A neutral Se vacancy in FeTeSe in P213 was studied in DFT-r2SCAN, where its total magnetic moment change ΔM upon vacancy formation equals 0.29 Bohr magnetons. Within r2SCAN+rVV10, ScZr$_7$N$_8$ in C2/m, No. 12 is found to have a volume per atom of 11.9 Å³/atom. Within DFT-r2SCAN, pyrochlore bismuth ruthenate is found to have a largest local moment of 0.97 Bohr magnetons, a saturation magnetization of 0.00 T, an absolute spin polarisation at the Fermi level of 0.00 % and an energy of the lowest non-ferromagnetic order relative to the ferromagnetic state of -78 meV per magnetic atom. ordered Cd$_{0.2}$Zn$_{0.8}$O in I$\bar{4}$m2, No. 119 was studied in DFT-HSE06, where its ΔH$_f$ equals -1.41 eV/atom. Within DFT-r2SCAN, Ga$_4$Sb$_2$O$_9$ in Pbam, No. 55 is found to have a volume per atom of 12.8 Å³/atom. As measured, AgSbS2 (C2/c) has a band gap of 1.7 eV (miargyrite). alpha-AgSbS2 in C2/c (start: r²SCAN) was studied in G0W0 from r2SCAN, where its minimum direct G0W0 band gap (r2SCAN starting point) equals 2.16 eV and its lowest direct bandgap relative to the fundamental bandgap (one-shot GW from r2SCAN) equals 0.13 eV. Within DFT-r2SCAN, a neutral Sn-site vacancy in Ca$_3$Rh$_4$Sn$_4$ in I$\bar{4}$3m, No. 217 is found to have a total magnetic moment change ΔM upon vacancy formation of 0.00 Bohr magnetons. The (11$\bar{2}$0) facet of NbW$_4$ in R$\bar{3}$m, No. 166 was studied in the study of adsorption in HSE06 (starting from r2SCAN's structures), where its CO adsorption energy (HSE06) equals -2.188 eV. Within DFT-r2SCAN, the (11$\bar{2}$0) facet of YZr$_4$Ru$_5$ in R$\bar{3}$m, No. 166 is found to have a WF of 4.00 eV. Within B3LYP, Bi2Au4O5 in Pnna is found to have a magnetic moment per atom of 0.00 μ_B/atom. ZnAl$_{10}$O$_{16}$ in Cm, No. 8 was studied in DFT-r2SCAN, where its volume per atom equals 9.3 Å³/atom. Sr3AsN in Pm-3m was studied in DFT-r2SCAN, where its elastic shear modulus equals 43 GPa and its Young modulus equals 101 GPa. The (21$\bar{3}$1) facet of Sc$_2$NbB$_6$ in P6/mmm, No. 191 was studied in DFT-r2SCAN, where its E$_{surf}$ equals 3.09 J/m^2. Within r2SCAN+rVV10, the (110) facet of AgZnGaSe$_3$ in I$\bar{4}$2d, No. 122 is found to have an E$_{surf}$ of 0.47 J/m^2. Within DFT-r2SCAN, interstitial Be in Ni4B3 in C2/c is found to have a binding energy of a single interstitial Be atom of -0.69 eV, an excess volume of the cell with one added Be atom over the pristine cell of 8.9 Å^3 and a total magnetic moment of the cell with one extra Be atom relative to the pristine cell of 0.00 Bohr magnetons. Within DFT-r2SCAN, CoCu3 in R-3m is found to have a ΔH$_f$ of 0.07 eV/atom. Within DFT-r2SCAN, TmMgAu in P$\bar{6}$2m, No. 189 is found to have a bulk modulus B$_0$ of 82 GPa. Within DFT-r2SCAN, Hf5Se4 in I4/m is found to have a volume per atom of 21.2 Å³/atom. Within DFT-r2SCAN, CdPtF$_6$ in R$\bar{3}$, No. 148 is found to have an elastic shear modulus of 16 GPa and a Young modulus of 42 GPa. Within DFT-r2SCAN, LiTiSi2O6 in C2/c (remark: the magnetic order is undecided) is found to have a magnetic moment per atom of 0.10 μ_B/atom. Within DFT-r2SCAN, the (001) surface of ε1-Cu3Ge in Pmmn is found to have a r2SCAN-calculated adsorption energy E$_{ads}$ for H$_2$O of -0.38 eV, a r2SCAN-calculated adsorption energy E$_{ads}$ for NH$_3$ of -0.65 eV and a ΔE$_{ad}$(H$_2$O) − ΔE$_{ad}$(NH$_3$) from DFT with r²SCAN of 0.269 eV. The (001) surface of Ti6NbRh5 in Immm was studied in DFT-r2SCAN, where its E$_{surf}$ equals 2.01 J/m^2. LaSn$_5$ in Immm, No. 71 was studied in r2SCAN+rVV10, where its elongation of the equilibrium crystal habit equals 1.15, its flatness of the minimum-surface-energy crystal shape equals 1.107, its area fraction of the dominant facet family in the Wulff shape equals 31 %, its mean specific surface energy of the Wulff polyhedron equals 0.72 J/m^2, its formation energy at a particle size of 5 nm equals -0.228 eV/atom and its Wulff shape sphericity Ψ equals 0.94. Within DFT-HSE06, Sr6CaSn(BO3)6 in R-3 is found to have a calculated lowest direct bandgap of 5.95 eV. Within DFT-HSE06, Lu$_{16}$V$_{15}$O$_{60}$(PO$_4$) in I$\bar{4}$m2, No. 119 is found to have a calculated band gap in the presence of spin-orbit coupling of 4.51 eV. Within DFT-r2SCAN, WSiO5 in Cc is found to have a volume per atom of 12.7 Å³/atom. Al$_4$Se$_3$ in Pnnm, No. 58 was studied in r2SCAN+rVV10, where its magnetic moment per atom equals 0.00 μ_B/atom. When Ba2CaWO6 (I4/m) is measured, the volume is 14.76 Å³/atom (diffraction). Within r2SCAN+U, barium calcium tungstate in Fm$\bar{3}$m, No. 225 is found to have a volume per atom of 14.9 Å³/atom. ordered Cd$_{0.2}$Zn$_{0.8}$Se in R3m, No. 160 (elements: metals) was studied in r2SCAN+rVV10, where its minimum site-exchange energy of two unlike atoms equals -0.19 eV. The (210) facet of trinickel boride in Pnma, No. 62 (without spin polarization) was studied in r2SCAN+rVV10, where its E$_{surf}$ equals 3.18 J/m^2. Within DFT-r2SCAN, Y$_2$SiTe in I4$_1$/amd, No. 141 is found to have a magnetic moment per atom of 0.00 μ_B/atom. Within DFT-r2SCAN, the (012) facet of BaMg$_{10}$Al$_2$ in Fmmm, No. 69 is found to have an E$_{surf}$ of 0.79 J/m^2.